Simulation summary

compound, space group, case, theory, remark, vacuum work function [eV], measured
Au1 Si1 Y1, -, "(001) film, slab thickness of about 12 Å, indexed in the ordered cell, Y atoms nearest the surface replaced with Gd", DFT (PBEsol), -, 3.02, -
Al1 Mn1 Ni1 Rh1(110) surface, No. 216, d_slab = 6.2 Å, DFT (PBEsol), -, 4.75, -
Au1 In3 Ti4(110) surface, No. 123, d_slab = 8.3 Å, HISS, -, 4.27, -
La2 Pd1 Ru1(110) surface, No. 225, d_slab = 12.6 Å, r2SCAN meta-GGA, -, 3.04, -
Ba2PtNi, R3m, "(11-20) surface, 6.5 Å film", optPBE-vdW, -, 2.75, -
Sb1 Zn2 Zr1(100) surface, No. 119, d_slab = 4.0 Å, r2SCAN meta-GGA, -, 4.49, -
monoclinic VTe2, C2/m, "sheet, 2 layers", rMS-RPBEl, doubtful, 4.64, "VTe2 (P-3m1): work function 4.7 eV (film, 1 layer, (001) face, 300 K, synchrotron photoemission)"
CaAu2Si2, I4/mmm, "(100) surface, 6.5 Å film", HSE06 hybrid DFT, -, 4.16, -
Mo1 Ta1 W2(110) surface, No. 99, d_slab = 4.5 Å, r2SCAN meta-GGA, -, 4.56, -
La2BiS, R-3m, "(11-20) surface, 10.9 Å film", SOGGA, -, 3.05, -
TiNbMo, P3m1, "(11-20) surface, 8.9 Å film", HSE03+SOC, -, 4.50, -
C1 Si1 V3(001) surface, No. 62, d_slab = 5.6 Å, vdW-DF3-opt2, -, 4.42, -